formula & space group & case & method & remark & result & measured \\
\hline
K3LuH2F4 & C2/m & - & HSE06+BSE & doubtful & electron–hole binding energy of the lowest direct excitonic state 2.159 eV; lowest bright exciton energy 3.426 eV; index of refraction at 589 nm (excitons included) 1.675 & - \\
NiAs-type niobium monosulfide & - & at 7.5 GPa & BLYP & - & V/N 16.0 Å3/atom & NbS (P63/mmc) at ambient pressure: volume = 15.42 Å³/atom (diffraction) \\
FeSCl7 & P1 & - & rev-vdW-DF2 & - & total magnetic moment per atom 0.56 μ_B/atom & - \\
ZnTiCl6 & Fm-3m & - & PET-MAD-S 1.6 (machine-learned potential) & without LO-TO splitting & top zone-centre optical mode 379 cm-1 & - \\
CsPdO6Br & P312 & on the lattice of CsPdO6I & r²SCAN & - & bulk modulus 43 GPa & - \\
rock-salt VC & Fm-3m & - & HSE06 & - & density of electronic states g(E) within roughly 0.2 eV on either side of the Fermi level 0.389 states/eV per atom; mean carrier speed at the Fermi energy 7.142 10⁵ m/s & - \\
Mn2FeNi2CoAl2 & P-4m2 & - & PBEsol & - & total magnetic moment per atom 1.12 μ_B/atom & - \\
ScPtAuCu & Pmmm & +0.75% biaxial strain in the (001) plane & HSE06 & - & density of electronic states g(E) within roughly 0.2 eV on either side of the Fermi level 0.447 states/eV per atom; mean carrier speed at the Fermi energy 5.674 10⁵ m/s & - \\
C4H4GaI3N2 & P-1 & at 6 GPa & HSE06+D3(BJ) & - & calculated lowest direct bandgap 3.016 eV & - \\
Sr4Ni5Pd3Sn2Ge6 & Fmm2 & - & MACE-MPA-0 (machine-learned potential) & - & lowest zone-centre optic mode frequency (negative when imaginary) 51.53 cm-1 & - \\
EuCuSH & P4/nmm & - & PBEsol & - & E_form -0.92 eV atom⁻¹ & - \\
double perovskite barium manganese tungstate & - & - & HSE06 & not the ground state & largest local magnetic moment (spin contribution) 4.196 Bohr magnetons & ordered moment = 4.5 μB (cubic double perovskite, for Mn, 2 K, neutron powder diffraction) \\
Nb2MoRu4Ag & P4/mmm & -2% biaxial strain in the (001) plane & LDA (VWN) & - & density of electronic states g(E) within roughly 0.2 eV on either side of the Fermi level 0.828 states/eV per atom & - \\
Ca3W2O7 & I4/mmm & - & r²SCAN & - & E_form -2.58 eV atom⁻¹ & - \\
MgW5Se8 & F-43m & - & HSE06 & - & electron effective mass m* 0.48 m_0 & - \\
Pd2Cu13 & P-1 & - & optB88-vdW & doubtful: it includes the strain energy of another functional's geometry & E_form -0.04 eV atom⁻¹ & - \\